Computed values

1. tetragonal Hg4MgSTe4 in No. 119: r2SCAN+D3(BJ)-ATM volume per atom 32.7 A^3/atom
2. Y8InSe4 in I4/m, (101) surface, 7.5 Å film: r²SCAN mean nearest-neighbour (NN) spacing 2.823 Å, film thickness (nucleus to nucleus) 6.585 Å, minimum interatomic distance 2.674 Å
3. tetragonal TiNiGe2 (titanium nickel germanide) in No. 129, (100) surface plane, 7.4 Å thick film: GGA-PBEsol E_vac − E_F 4.41 eV
4. orthorhombic VS (vanadium sulfide) in No. 62, (110) surface plane, 5.5 Å thick film: PBEsol+DMFT maximum long-time d-shell magnetic moment in the paramagnetic phase 2.254 μ_B, largest equal-time local magnetic moment of any d shell 2.736 μ_B
5. tetragonal BaZrN2 (barium zirconium nitride) in No. 129, (100) surface plane, 4.1 Å thick film: HSE12s calculated smallest direct gap 2.394 eV [measured: bulk BaZrN2 (P4/nmm): smallest direct gap 1.99 eV (298 K, diffuse reflectance)]
6. orthorhombic Be2CdSe3 (beryllium cadmium selenide) in No. 43, (010) surface plane, 17.4 Å thick film: GGA-PBEsol ionisation energy 5.71 eV
7. monoclinic Ba2BiNbO6 (barium bismuth niobium oxide) in No. 15, Pb substituting for Ba (site 2 of 2), site fraction 1/8: MS1 (remark: doubtful: it includes the strain energy of another functional's geometry) substitution energy E_sub 4.17 eV
8. Zr3Ta3Si2Ge in P-62m: r²SCAN calculated band-gap energy 0.00 eV
9. cubic Co-Sn compound CoSn in No. 221: GGA-PBEsol lattice parameter a 3.104 Å, ρ 9.868 g/cm^3, mean nearest-neighbour (NN) spacing 2.688 Å, mean interatomic distance between cobalt and its 8 nearest neighbouring atoms 2.688 Å
10. NaCl-type InP, Te substituting for In, site fraction 1/27: r2SCAN+SOC substitution energy E_sub 0.84 eV
11. D019 PtCo3, neutral interstitial C atom, 24 atoms per supercell: PBEsol+DMFT maximum long-time d-shell magnetic moment in the paramagnetic phase 0.917 μ_B, largest equal-time local magnetic moment of any d shell 1.672 μ_B
12. monoclinic K2Sn2S5 (potassium tin sulfide) in No. 15: r²SCAN lattice parameter a 11.13 Å, lattice constant b 7.835 Å, length of lattice vector c 11.68 Å
13. Sc6NiZn5 in Cmmm: HSE (remark: doubtful: it includes the strain energy of another functional's geometry) heat of formation -0.41 eV atom⁻¹
14. Ti3Al in P63/mmc, Pb substituting for Ti, 5.56% Pb: PBE0 (remark: doubtful) calculated widest band gap in the vicinity of the Fermi level 0.717 eV, calculated HOMO-LUMO energy gap ΔE_HL 0.717 eV [measured: undoped Ti3Al (P63/mmc): band gap 0 eV (metallic, no gap)]
15. rhombohedral Zr2Ge3SiN8 in No. 160: r²SCAN lattice parameter a 5.941 Å, length of lattice vector c 15.75 Å
16. tetragonal Cu2Ge (copper germanide) in No. 129, (100) surface plane, 9.2 Å thick film: HSE E_vac − E_F 4.61 eV